We ran HSE03 on the point defect v(O)^{0} (next to 3 Al) in In2ScAlO6 (#187) (40-atom supercell) and found that its theoretical maximum bandgap in the neighbourhood of the Fermi energy is 2.101 eV and its theoretical HOMO-LUMO gap is 0.921 eV.
When lautite (CuAsS) is calculated with MACE-MPA-0 (machine-learned potential), the volume per atom is 20.1 Å³ per atom. When CuAsS (Pnma) is measured, the volume is 19.35 Å³/atom (298 K, diffraction).